Calculated properties

CoTi [Pm-3m]
functional: DFT (PBEsol)
formation enthalpy: -0.4 eV atom⁻¹
lab value: formation enthalpy -82.6 kJ/mol (298 K, direct synthesis calorimetry)

Ti2VCN2 [P3m1, #156]
functional: r2SCAN+rVV10
remark: doubtful: it includes the strain energy of another functional's geometry
formation enthalpy: -1.5 eV atom⁻¹

Zr3SnO8 [R-3, #148]
functional: DFT (PBEsol)
formation enthalpy: -3.0 eV atom⁻¹

Y3Sc2AlN6 [P3m1, #156]
functional: DFT (PBE)
formation enthalpy: -1.6 eV atom⁻¹